Fe2MnNi6Pd3 (Pm), uniaxial strain ε = -1.5% along [001] / MACE-MPA-0 (machine-learned potential) / energy relative to the unstrained structure 1.705 meV/atom / tension-positive uniaxial stress -2.881 GPa
AlCoCuTa (Pmm2) / DFT-LDA / near-Fermi-level density of states (DOS, window half-width ≈ 0.2 eV) 0.656 states/eV per atom / average Fermi velocity 3.338 10⁵ m/s
ZrS2 (P-3m1), -1.5% biaxial strain in the (0001) plane / PBE+D3(BJ) / lowest ω_opt(Γ) (< 0 if imaginary) 158.1 cm^-1 / average high-frequency dielectric constant 10.79; vs lab value: unstrained ZrS2 (P-3m1): electronic permittivity = 9.23 (in the basal plane, infrared reflectivity)
GeSeSn2Te2 (P-3m1), shear strain of +3.6% between the [0001] and [1-100] directions / r2SCAN meta-GGA / energy relative to the unstrained structure 6.296 meV/atom / τ 1.982 GPa
W4Mo3 (Fmm2), -0.5% biaxial strain in the (001) plane / DFT (PBEsol) / lattice parameter a 3.129 Å / lattice parameter b 4.429 Å / c-axis lattice parameter 31.28 Å / mass per unit volume 15.68 g/cm3 / mean nearest-neighbour distance 2.711 Å / shortest Mo–neighbor distance in the first coordination shell 2.711 Å
GeSi (R-3m), biaxial ε∥ = -0.5%, (11-20) plane / DFT-LDA / calculated minimum vertical band gap 1.060 eV
In4SeS3 (Pm) / DFT (PBE) (remark: doubtful: it includes the strain energy of another functional's geometry) / formation energy per atom -0.49 eV/atom
GeO2Sn (P4/nmm) / r²SCAN+rVV10 (remark: without LO-TO splitting) / highest phonon wavenumber at q = 0 (without LO–TO splitting) 556 cm^-1
MnP-type PtGe (Pnma) / SevenNet-l3i5 (machine-learned potential) / atomic volume 16.9 Å³ per atom; vs lab value: volume = 16.14 Å³/atom (diffraction)
CdSe4Y2 (Fd-3m), at p = 1 GPa / RPBE / calculated minimum vertical band gap 0.622 eV
La2NiSe6Si (P4/mmm) / DFT (PBEsol) / near-Fermi-level density of states (DOS, window half-width ≈ 0.2 eV) 0.405 states/eV per atom
Co3Fe2Ni6Pt (Pm), biaxial ε∥ = -1%, (010) plane / DFT (PBEsol) / atomic volume 10.9 Å³ per atom
rutile titanium(IV) oxide (P42/mnm) / PBEsol+U / atomic volume 10.6 Å³ per atom; vs lab value: volume = 10.41 Å³/atom (diffraction)
GaInN2 (P-4m2) / HSE06@PBE / calculated minimum vertical band gap 1.347 eV; vs lab value: In0.5Ga0.5N (alloy, wurtzite, P63mc): band gap = 1.75 eV (film, 295 K, optical absorption)
MoN2W (P3m1), biaxial ε∥ = +1.5%, (11-20) plane / DFT (PBEsol) / near-Fermi-level density of states (DOS, window half-width ≈ 0.2 eV) 0.693 states/eV per atom
Al2CaO6Sn (R32), at p = 15 GPa / r2SCAN meta-GGA / atomic volume 9.3 Å³ per atom